Computed values

As4 Cd1 Mg4 Zn1 (Pm, monoclinic) | PW91 (remark: doubtful: it includes the strain energy of another functional's geometry) | formation energy: -0.5 eV per atom
BaSrF4 (P4/mmm) | DFT (PBEsol) | static dielectric constant: 8
Mo1 S4 Ta1 (P-6m2, hexagonal) | rev-vdW-DF2 | volume: 19 Å³ per atom
Li2 Nb1 O6 Ta1 (R3, rhombohedral), under biaxial strain of +1.2% in the (0001) plane | DFT (PBE) | volume: 11 Å³ per atom
S1 Se1 Zn2 (P3m1, trigonal) | GW (G0W0 from PBE) | computed band gap: 2.4 eV
Mo1 Te4 W1 (Pmma, orthorhombic) | r2SCAN+rVV10 (remark: doubtful: it includes the strain energy of another functional's geometry) | formation energy: -0.2 eV per atom
Au2 K1 Na1 O2 Rb4 (P4/mmm, tetragonal), under biaxial strain of -3% in the (001) plane | DFT (PBEsol) | volume: 28 Å³ per atom
C1 O6 Si2 (C2, monoclinic), under biaxial strain of -0.5% in the (001) plane | DFT-LDA | longest distance from O to its first shell of neighbours: 1.609 Å | strain normal to the (001) plane: 0.293 %
O6 Pb2 Sn1 Ti1 (Amm2, orthorhombic), +2.4% shear, axes [010] and [001] | DFT (PBEsol) (remark: doubtful: the cells may differ in a second way, such as a distortion that only some of them made, so their differences needn't come from the stated change) | hole mass (harmonic mean over directions): 0.800 m_e | energy relative to the unstrained cell: 0.687 meV/atom | shear stress: 1.194 GPa
Pb2FeTaO6 (Fm-3m) | r2SCAN0 | computed band gap: 4.2 eV
Al1 N4 Sc3 (Pm, monoclinic), in the In3AlN4 lattice | r2SCAN meta-GGA | shear modulus (Hill average): 60.70 GPa | Young's modulus (Hill average): 156.6 GPa | Poisson's ratio (Hill average): 0.290 | longitudinal speed of sound in a polycrystal: 8.015 km/s | transverse speed of sound in a polycrystal: 4.359 km/s
ScInAl2N4 (P3m1), -2.25% biaxial strain in the (11-20) plane | DFT-LDA | hole mass (harmonic mean over directions): 0.742 m_e
2H-tin disulfide, under biaxial strain of +1.6% in the (0001) plane | GLLB-SC | electron effective mass: 0.43 electron masses
Ge4 Si3 Sn1 (Amm2, orthorhombic), under biaxial strain of -2% in the (010) plane | PET-OMAD-S (machine-learned potential) | energy relative to the unstrained cell: 7.358 meV/atom | mean in-plane stress, positive in tension: -2.597 GPa
hafnium pentatelluride (HfTe5) (Cmcm, orthorhombic), under biaxial strain of -1% in the (010) plane | SevenNet-0+D3(BJ) (machine-learned potential) | volume: 31 Å³ per atom; vs experiment: unstrained HfTe5 (Cmcm): volume = 32.95 Å³/atom (diffraction)
CoNiPBr (P3m1) | r2SCAN meta-GGA | computed band gap: 0.0 eV
B1 Ga1 N1 Sb1 (R3m, rhombohedral) | optB86b-vdW | density of states within about 0.2 eV of the Fermi level: 0.130 states/eV per atom
potassium aurate (KAuO2) (Cmcm, orthorhombic), under uniaxial strain of -1% in the [001] direction | DFT (PBE) | volume: 21 Å³ per atom; vs experiment: unstrained KAuO2 (Pmmm): volume = 15.75 Å³/atom (diffraction)
Co1 Cu3 Ti2 W2 (I4mm, tetragonal) | vdW-DF | density of states within about 0.2 eV of the Fermi level: 0.933 states/eV per atom
Mo3 Re1 S8 (P-6m2, hexagonal) | PBE+D3(BJ) | magnetic moment: 0.0 μB per atom
zirconium silicon telluride (ZrSiTe) (P4/nmm, tetragonal) | optB88-vdW | bulk modulus: 50 GPa; vs experiment: bulk modulus = 40.9 GPa (single crystal, high-pressure single-crystal X-ray diffraction)
C1 O8 Si3 (C2/m, monoclinic) | SevenNet-l3i5 (machine-learned potential) (remark: doubtful: it relaxed to a cell whose proportions differ from the given one's by over 8%) | lowest optical phonon at the zone centre (negative if imaginary): -362.5 cm⁻¹
N4 Ti1 V1 Zr2 (P4mm, tetragonal) | MACE-MPA-0 (machine-learned potential) | volume: 11 Å³ per atom
Hf1 Mn6 Sn6 (P6/mmm, hexagonal), nonmagnetic calculation | DFT (PBEsol) | energy relative to the ferromagnetic start: 424.2 meV per Mn atom
zinc-blende ZnS | PET-OMat-S (machine-learned potential) | bulk modulus: 69 GPa; vs experiment: bulk modulus = 77.1 GPa
Mo1 S5 Se1 W2, sheet | DFT (PBEsol) (remark: doubtful) | ionization energy: 5.9 eV
CuSn2ZnO4 (P4/nmm) | optB86b-vdW (remark: doubtful) | largest spin moment on one atom: 0.192 μB
Br4 Tl1 Y1 (Cmmm, orthorhombic), under uniaxial strain of +0.75% in the [001] direction | DFT (PBEsol) | volume: 38 Å³ per atom
Ga3SbB2N6 (P3m1) | rev-vdW-DF2 | formation energy: 0.2 eV per atom
Ga3 S1 Se1 Te1, sheet, +3% in-plane biaxial strain | r2SCAN meta-GGA | hole mass (harmonic mean over directions): 2.331 m_e | energy relative to the unstrained cell: 15.36 meV/atom | mean in-plane stress, positive in tension: 2.535 N/m
C5 Hf2 Nb2 Ta1 (R3m, rhombohedral) | SevenNet-l3i5 (machine-learned potential) | shear modulus (Hill average): 164.9 GPa | Young's modulus (Hill average): 412.9 GPa | elastic constant C11: 482.3 GPa | elastic constant C12: 158.7 GPa | elastic constant C13: 184.6 GPa | elastic constant C33: 478.1 GPa
CrSb2 (Pnnm) | LDA (VWN) (remark: not the ground state) | magnetic moment: 0.7 μB per atom; vs experiment: CrSb2 (I4/mcm): saturation moment per atom = 0.4 μB (saturation moment)